First-principles data

When SmMgCo (Cmcm) is calculated with r2SCAN, the atomic volume is 22.7 Å^3/atom.

When monoclinic Ag2CdGeTe2Se2 (C2) is calculated with HSE06+D3, the E_f is -0.24 eV atom⁻¹.

When rhombohedral ScSbTe3 (R3m) is calculated with HSE06+D3, the computed band gap is 0.43 eV.

When tetragonal InPS4 (I-4) is calculated with r2SCAN+rVV10, without spin-orbit coupling, averaged at 300 K, over all directions, the mean hole effective mass m_h* is 0.98 m_0.

We ran r2SCAN on monoclinic AgZn2O(BO3) (P21/c) and found that its E_f is -1.62 eV atom⁻¹.

When cubic intermetallic TiPt7 (Fm-3m) is calculated with r2SCAN, the E_f is -0.43 eV atom⁻¹.

When ScMnGe2 (Pbam) is calculated with r2SCAN, the compression modulus is 85 GPa.

We ran r2SCAN+rVV10 on a monoclinic yttrium tin telluride Y5SnTe5(101) slab (C2/m) and found that its surface energy γ is 0.63 J m⁻².

When a triclinic strontium niobium oxide Sr6Nb2O11(10-3) slab (P1) is calculated with r2SCAN, the surface energy γ is 1.00 J m⁻².

When nitratine (NaNO3) (R-3c) (face: (1 0 0)) is calculated with r2SCAN, the proportion of the equilibrium crystal habit covered by {100} faces is 0.0 %.

We ran HSE06 on monoclinic La4N2Se3 (C2/c) and found that its computed direct band gap is 2.41 eV.

When the (010) surface of SrHg2Te3 (Cc) is calculated with the study of adsorption in HSE06 (starting from r2SCAN+rVV10's structures), the ΔE_S* (HSE06) is 0.26 eV.

We ran r2SCAN on a trigonal SrAs2O6(10-11) slab (P-31m) (remark: about 0.6 eV less on a face of like energy) and found that its electron affinity χ from a semilocal functional is 3.44 eV and its ionization potential (semilocal DFT) is 7.96 eV.

When tetragonal strontium titanium nitride SrTiN2 (P4/nmm) is calculated with HSE06 with spin-orbit coupling where it matters, averaged at 300 K, over all directions, the average effective mass of holes with the HSE06 hybrid functional is 0.63 m_0.

When tetragonal barium copper germanide BaCu9Ge4 (I4/mcm) is calculated with r2SCAN, the ρ_calc is 8.08 g/cm³, the formation energy with respect to competing phases is -11 meV/atom, the energy of cohesion is 3.92 eV atom⁻¹ and the density of states at the Fermi level is 0.18 per eV per atom.

When fluorine at an interstitial site in monoclinic intermetallic Co6Al19 (C2/m) is calculated with r2SCAN, the binding energy for single-F insertion is 3.00 eV, the change in cell volume induced by one extra fluorine atom is 5.6 Å3 and the change in total magnetization of the cell upon insertion of one F atom is 0.00 μ_B.

When monoclinic Ag2HgGeTe3Se (Cm) is calculated with r2SCAN+rVV10, the net magnetic moment μ is 0.00 μ_B/atom.

We ran HSE06 on HfTiSi4O12 (C2) and found that its atomic volume is 12.2 Å^3/atom.

When rhombohedral praseodymium iridium chloride PrIrCl (R-3m) is calculated with r2SCAN+rVV10, the E_f is -1.59 eV atom⁻¹.

When orthorhombic CuIn3As2Se2 (Cmm2) is calculated with r2SCAN+rVV10, the ρ_calc is 5.65 g/cm³, the formation energy with respect to competing phases is 19 meV/atom, the energy of cohesion is 3.38 eV atom⁻¹ and the density of states at the Fermi level is 0.00 per eV per atom.

When Na2Cu3Ge4O12 (P-1) is calculated with r2SCAN, the atomic volume is 12.2 Å^3/atom. When Na2Cu3Ge4O12 (P-1) is measured, the volume is 12.12 Å³/atom (298 K, diffraction).

When trigonal Zr16In8CN7 (P-3m1) (spin-unpolarized) is calculated with r2SCAN, the atomic volume is 17.6 Å^3/atom.

We ran r2SCAN on tetragonal ordered Ge0.75Si0.25 (P-4m2) and found that its shear modulus is 60 GPa and its Young's modulus is 142 GPa.

We ran r2SCAN+rVV10 on 1T-TaSe2 and found that its computed band gap is 0.00 eV. Measurements on TaSe2 (phase not stated) find a band gap of 0 eV (a metal, no gap).